* LaGaSi (C2/m): MACE-MPA-0 (machine-learned potential) mean atomic volume 21.8 Å³ per atom
* YZrAg2 (Amm2): HISS mean atomic volume 22.6 Å³ per atom
* KNaAg2Se2 (P-3m1): PET-MAD-S 1.6 (machine-learned potential) mean atomic volume 24.9 Å³ per atom
* fcc Cu: GFN1-xTB (tight binding) mean atomic volume 14.0 Å³ per atom; vs measured: volume = 11.81 Å³/atom (diffraction)
* Ru5Al (P-6m2): r2SCAN+rVV10 mean atomic volume 13.5 Å³ per atom
* Be3Hg2ZnS6 (P3m1): r²SCAN mean atomic volume 18.7 Å³ per atom
* Cu3Zn2Al (Cmmm): SG4 mean atomic volume 12.5 Å³ per atom
* Pb7C3 (Imm2): PBEsol mean atomic volume 25.5 Å³ per atom